First-principles data

Cs2NbBrCl6 (P-1) | HSE06 | calculated smallest valence-to-conduction band separation at the same k-point 1.57 eV | bandgap calculated with spin–orbit coupling (SOC) 1.47 eV
KAlF4 (P4/mmm) | HSE06 | calculated smallest valence-to-conduction band separation at the same k-point 9.74 eV | bandgap calculated with spin–orbit coupling (SOC) 9.28 eV
BaMnCoAs2 (I-4m2) | HSE06 | calculated smallest valence-to-conduction band separation at the same k-point 0.72 eV
Ca2N2S (C2/c) | HSE06 | calculated smallest valence-to-conduction band separation at the same k-point 1.82 eV
FrGdTe2 (R-3m) | HSE06 | calculated smallest valence-to-conduction band separation at the same k-point 2.02 eV | bandgap calculated with spin–orbit coupling (SOC) 1.65 eV
BiRhO3 (Pnma) | GW (G0W0 from r2SCAN) | calculated smallest valence-to-conduction band separation at the same k-point 1.49 eV | VBM quasiparticle weight Z 0.71 | spectral weight of the quasiparticle peak at the CBM 0.71 | bandgap calculated with spin–orbit coupling (SOC) 1.19 eV | calculated E_g^dir (with SOC) 1.45 eV [experiment: band gap 1.3 eV (powder, diffuse reflectance)]
Mn3F8 (Cc) | HSE06 | calculated smallest valence-to-conduction band separation at the same k-point 3.05 eV
beta-LAH | HSE06 | calculated smallest valence-to-conduction band separation at the same k-point 5.03 eV | bandgap calculated with spin–orbit coupling (SOC) 5.03 eV
CaMnOS (Cmc21) | HSE06 | calculated smallest valence-to-conduction band separation at the same k-point 3.80 eV
Fr2NaVF6 (C2/m) | HSE06 | calculated smallest valence-to-conduction band separation at the same k-point 3.60 eV | bandgap calculated with spin–orbit coupling (SOC) 3.58 eV
C3H9Li2NO7S (P-1) | r2SCAN+rVV10 | calculated smallest valence-to-conduction band separation at the same k-point 5.89 eV
OsBr2Cl2 (Cmmm) | HSE06 | calculated smallest valence-to-conduction band separation at the same k-point 1.90 eV
RbSeBr3 (P1) | HSE06 | calculated smallest valence-to-conduction band separation at the same k-point 2.74 eV | bandgap calculated with spin–orbit coupling (SOC) 2.66 eV
Cs2Hf2O5 (C2/m) | HSE06 | calculated smallest valence-to-conduction band separation at the same k-point 5.41 eV | bandgap calculated with spin–orbit coupling (SOC) 5.39 eV | calculated E_g^dir (with SOC) 5.39 eV
Ba2MgNpO6 (Fm-3m) | HSE06 | calculated smallest valence-to-conduction band separation at the same k-point 4.17 eV
C19H17BrO2 (P21) | r2SCAN+rVV10 | calculated smallest valence-to-conduction band separation at the same k-point 3.43 eV